AgCu3Au3In in P-6m2, #187, 3 GPa by optPBE-vdW → volume 16 Å³/atom
GeI3 in R-3, #148, +3% (10-10) biaxial strain by HSE06+D3 → volume 49 Å³/atom
TiMo3S4Se4 in P3m1, #156 by rVV10 → volume 20 Å³/atom
AuPd4 in I4/mmm, #139 by HSE06 hybrid DFT (remark: doubtful: it relaxed to a cell whose proportions differ from the given one's by over 8%) → volume 15 Å³/atom
C3H3BrN2O3 in P2_1/m, #11, -0.5% (001) biaxial strain by HSE06+D3 → volume 12 Å³/atom
Co3Cu3Sn2 in Pmmm, #47, ε_[010] = +2%, uniaxial by MACE-MPA-0 (machine-learned potential) → volume 14 Å³/atom
Ni2Cu4Al9 in P-3m1, at 20 GPa by r2SCAN meta-GGA → volume 13 Å³/atom
Ti3CrTe6 in R-3 by PET-OMat-S (machine-learned potential) → volume 25 Å³/atom
B7N3P3As in Imm2, #44, 4 GPa by GFN1-xTB (tight binding) → volume 9 Å³/atom
SnHgSeTe in I-4m2, #119 by MACE-MPA-0 (machine-learned potential) → volume 28 Å³/atom
PdPt4 in C2/m, #12, 12 GPa by PET-OMat-S (machine-learned potential) → volume 15 Å³/atom
CaMg3La2Pt4 in C222, #21 by DFT-LDA → volume 21 Å³/atom
C6Br4O6Ru2 in C2/m, #12, 8 GPa by r²SCAN+D3(BJ) → volume 15 Å³/atom
HgZn3S3Te in R3m, +0.8% biaxial strain in the (0001) plane by r2SCAN meta-GGA → volume 23 Å³/atom
Cu7Tl in Fm-3m by GGA-PBEsol → volume 13 Å³/atom
BaB2HfO6 in R-3 by LC-ωPBE → volume 13 Å³/atom; vs experiment: BaB2HfO6 (R3c): volume 13.00 Å³/atom (295 K, diffraction)
ZrTaCSn in P3m1, #156 by r2SCAN meta-GGA → volume 17 Å³/atom
LaZn5 in F-43m, #216 by BEEF-vdW → volume 20 Å³/atom; vs experiment: LaZn5 (P6/mmm): volume 18.36 Å³/atom (296 K, diffraction)
PdNi7Si8 in Cm, #8, -1% (010) biaxial strain by MACE-MPA-0 (machine-learned potential) → volume 12 Å³/atom
Cu2CdGeTe4 in I-42m, +1.2% biaxial strain in the (001) plane by SOGGA → volume 28 Å³/atom
NaLiGeTeO6 in R3, #146 by SevenNet-l3i5 (machine-learned potential) → volume 12 Å³/atom
CoMn2NbO6 in P1, #1 by HSE06 hybrid DFT → volume 11 Å³/atom
BaSrSTe in R3m, #160 by WC → volume 34 Å³/atom
Sr4CoAg3 in R-3m, #166 by HSE06 hybrid DFT (remark: not the ground state) → volume 31 Å³/atom